Simulation summary

BiIn2SbTe6 [Cm], sheet, 1 layer by PBE+D3(BJ) (remark: doubtful) => electron affinity 5.0 eV
Bi1 Sb3 Se4 Te2, atomically thin sheet by LAK (remark: doubtful) => electron affinity 4.8 eV
Cs2PdI6 [I4/mmm], (100) surface, 8.9 Å film by r2SCAN => electron affinity 5.1 eV
orthorhombic GeS [Pnma], atomically thin sheet, 3L by LDA => electron affinity 3.9 eV; vs experiment: GeS (Pnma): electron affinity 4.11 eV (photoemission ionisation energy minus band gap)
Ge3 Si1 [P63mc], (10-10)-oriented surface, 13.7-Å-thick slab passivated with hydrogen by rev-vdW-DF2 => electron affinity 3.4 eV
theta-Al2O3, (100)-oriented surface, d_slab = 11.4 Å by HSE06@PBE => electron affinity 1.9 eV; vs experiment: Al2O3 (amorphous): electron affinity 3 eV
rhombohedral WS2, atomically thin sheet, 1 monolayer by LDA => electron affinity 3.9 eV
Sn3GeO4 [P21], sheet, 1 layer by PBE0@PBE (remark: doubtful) => electron affinity 2.3 eV
Hf1 O4 Ti1 [C2/m], (100)-oriented surface, d_slab = 10.0 Å by PBE+U => electron affinity 3.3 eV
CaZrO3 [P3m1], (11-20) surface, 7.1 Å film by HSE06@PBE => electron affinity 0.9 eV
emplectite (CuBiS2), (100)-oriented surface, d_slab = 15.4 Å by r2SCAN => electron affinity 4.2 eV
O3 Pb1 Se1 [P21/m], atomically thin sheet, 2L by r2SCAN+rVV10 => electron affinity 2.3 eV